r2SCAN run on SnPdCa (Pnma) finished: bulk modulus B = 73 GPa
r²SCAN+rVV10 run on MgBaS2 (Pnma) finished: bulk modulus B = 54 GPa
r2SCAN run on Ga8Co5 (Pm-3m) finished: bulk modulus B = 127 GPa
PBEsol run on Co4CrTi3Si4 (Pm) finished: bulk modulus B = 200 GPa
r²SCAN+U+rVV10 run on MoCoF6 (R-3) finished: bulk modulus B = 36 GPa
r2SCAN run on Bi3PbPt4HfY3 (I222) finished: bulk modulus B = 103 GPa
r²SCAN+U+rVV10 run on Co(H2PO2)Cl·H2O (Pbca) finished: bulk modulus B = 27 GPa
r2SCAN run on rutile CrO2 (P42/mnm) finished: bulk modulus B = 255 GPa [experiment: bulk modulus 235 GPa (powder, high-pressure X-ray diffraction)]